Simulation summary

Task: estimate the r2SCAN, quasi-harmonic to first order result for monoclinic Hf3SnO8 (space group P2).
Answer: r²SCAN orientation-averaged coefficient of linear thermal expansion at 300 K 2.9 ×10⁻⁶ K⁻¹, linear thermal expansivity α averaged from 300 K to 1000 K using the r2SCAN meta-GGA 4.1 ×10⁻⁶ K⁻¹, Grüneisen γ (300 K, r²SCAN) 0.63 and (∂P/∂T)_V at 300 K (r2SCAN) 1.64 MPa/K
In the lab, Hf3SnO8 (alloy, Pbcn) shows a linear thermal expansion coefficient of 4 10⁻⁶/K (303 to 1073 K, approximate mean over 30 to 800 degC).

Q: What does r2SCAN, quasi-harmonic to first order give for trigonal MnCo3Ge2 (space group P-3m1)?
A: The r²SCAN orientation-averaged coefficient of linear thermal expansion at 300 K is 13.0 ×10⁻⁶ K⁻¹, the linear thermal expansivity α averaged from 300 K to 1000 K using the r2SCAN meta-GGA is 13.9 ×10⁻⁶ K⁻¹, the Grüneisen γ (300 K, r²SCAN) is 2.18 and the (∂P/∂T)_V at 300 K (r2SCAN) is 7.13 MPa/K.

Task: estimate the r2SCAN, quasi-harmonic to first order result for Mn11Pd21 (space group P4/mmm).
Answer: r²SCAN orientation-averaged coefficient of linear thermal expansion at 300 K 13.34 ×10⁻⁶ K⁻¹, linear thermal expansivity α averaged from 300 K to 1000 K using the r2SCAN meta-GGA 13.7 ×10⁻⁶ K⁻¹, Grüneisen γ (300 K, r²SCAN) 2.21 and (∂P/∂T)_V at 300 K (r2SCAN) 5.96 MPa/K

Q: What does r2SCAN, quasi-harmonic to first order give for orthorhombic NaV2O4 (space group Pmmn)?
A: The r²SCAN orientation-averaged coefficient of linear thermal expansion at 300 K is 13.3 ×10⁻⁶ K⁻¹, the linear thermal expansivity α averaged from 300 K to 1000 K using the r2SCAN meta-GGA is 14.3 ×10⁻⁶ K⁻¹, the Grüneisen γ (300 K, r²SCAN) is 1.05 and the (∂P/∂T)_V at 300 K (r2SCAN) is 2.92 MPa/K.

Q: What does r2SCAN, quasi-harmonic to first order give for cubic Gd3YO6 (space group Ia-3)?
A: The r²SCAN orientation-averaged coefficient of linear thermal expansion at 300 K is 6.7 ×10⁻⁶ K⁻¹, the linear thermal expansivity α averaged from 300 K to 1000 K using the r2SCAN meta-GGA is 7.7 ×10⁻⁶ K⁻¹, the Grüneisen γ (300 K, r²SCAN) is 1.27 and the (∂P/∂T)_V at 300 K (r2SCAN) is 2.80 MPa/K.

Q: What does r2SCAN, quasi-harmonic to first order give for B2AsP (space group P-4m2)?
A: The r²SCAN orientation-averaged coefficient of linear thermal expansion at 300 K is 3.7 ×10⁻⁶ K⁻¹, the linear thermal expansivity α averaged from 300 K to 1000 K using the r2SCAN meta-GGA is 5.5 ×10⁻⁶ K⁻¹, the Grüneisen γ (300 K, r²SCAN) is 0.80 and the (∂P/∂T)_V at 300 K (r2SCAN) is 1.67 MPa/K.

Q: What does r2SCAN, quasi-harmonic to first order give for monoclinic Fe2Ni3 (space group C2/m)?
A: The r²SCAN orientation-averaged coefficient of linear thermal expansion at 300 K is 11.84 ×10⁻⁶ K⁻¹, the linear thermal expansivity α averaged from 300 K to 1000 K using the r2SCAN meta-GGA is 12.6 ×10⁻⁶ K⁻¹, the Grüneisen γ (300 K, r²SCAN) is 1.96 and the (∂P/∂T)_V at 300 K (r2SCAN) is 6.86 MPa/K.

Q: What does r2SCAN, quasi-harmonic to first order give for cubic Mg2GeO4 (space group Fd-3m)?
A: The r²SCAN orientation-averaged coefficient of linear thermal expansion at 300 K is 6.8 ×10⁻⁶ K⁻¹, the linear thermal expansivity α averaged from 300 K to 1000 K using the r2SCAN meta-GGA is 8.8 ×10⁻⁶ K⁻¹, the Grüneisen γ (300 K, r²SCAN) is 1.20 and the (∂P/∂T)_V at 300 K (r2SCAN) is 3.49 MPa/K.

Q: What does r2SCAN, quasi-harmonic to first order give for tetragonal Mg2ZnN2 (space group I4/mmm)?
A: The r²SCAN orientation-averaged coefficient of linear thermal expansion at 300 K is 10.8 ×10⁻⁶ K⁻¹, the linear thermal expansivity α averaged from 300 K to 1000 K using the r2SCAN meta-GGA is 12.7 ×10⁻⁶ K⁻¹, the Grüneisen γ (300 K, r²SCAN) is 1.36, the (∂P/∂T)_V at 300 K (r2SCAN) is 3.68 MPa/K, the axial thermal expansivity along a at T = 300 K from r²SCAN is 14.1 ×10⁻⁶ K⁻¹ and the linear thermal expansion coefficient along the b axis at 300 K (r2SCAN) is 14.1 ×10⁻⁶ K⁻¹.

Task: estimate the r2SCAN, quasi-harmonic to first order result for hexagonal Zr6FeGa2 (space group P-62m).
Answer: r²SCAN orientation-averaged coefficient of linear thermal expansion at 300 K 10.47 ×10⁻⁶ K⁻¹, linear thermal expansivity α averaged from 300 K to 1000 K using the r2SCAN meta-GGA 11.1 ×10⁻⁶ K⁻¹, Grüneisen γ (300 K, r²SCAN) 1.57 and (∂P/∂T)_V at 300 K (r2SCAN) 3.22 MPa/K

Q: What does r2SCAN, quasi-harmonic to first order give for cubic Cr4SiS8 (space group F-43m)?
A: The r²SCAN orientation-averaged coefficient of linear thermal expansion at 300 K is 9.3 ×10⁻⁶ K⁻¹, the linear thermal expansivity α averaged from 300 K to 1000 K using the r2SCAN meta-GGA is 10.3 ×10⁻⁶ K⁻¹, the Grüneisen γ (300 K, r²SCAN) is 0.916 and the (∂P/∂T)_V at 300 K (r2SCAN) is 1.81 MPa/K.

Q: What does r2SCAN, quasi-harmonic to first order give for orthorhombic InVO4 (space group Cmcm)?
A: The r²SCAN orientation-averaged coefficient of linear thermal expansion at 300 K is 4.8 ×10⁻⁶ K⁻¹, the linear thermal expansivity α averaged from 300 K to 1000 K using the r2SCAN meta-GGA is 6.0 ×10⁻⁶ K⁻¹, the Grüneisen γ (300 K, r²SCAN) is 0.52 and the (∂P/∂T)_V at 300 K (r2SCAN) is 1.15 MPa/K.